First-principles data

LuB2C2 (space group #55) by DFT-r2SCAN → volume per atom 9.9 Å3/atom; vs observed: LuB2C2 (P4/mbm): volume 9.76 Å³/atom (diffraction)
Sc2BeAs (space group Pmmn) by DFT-PBEsol → volume per atom 18.5 Å3/atom
Na2Zn2Al7P9 (space group #160) by r2SCAN+rVV10 → volume per atom 19.9 Å3/atom
chalcopyrite cadmium tin phosphide (space group #122) by r2SCAN+rVV10 → volume per atom 25.2 Å3/atom
Ni5Cu12O (space group P-4m2) by DFT-r2SCAN → volume per atom 11.1 Å3/atom
ScNb2C3 (space group #164) by DFT-r2SCAN → volume per atom 11.6 Å3/atom
Gd2IrTe (space group #11) by r2SCAN+rVV10 → volume per atom 25.9 Å3/atom
sodium dihydrogen phosphate (space group #14) by DFT-r2SCAN → volume per atom 10.4 Å3/atom; vs observed: volume 10.36 Å³/atom (30 K, diffraction)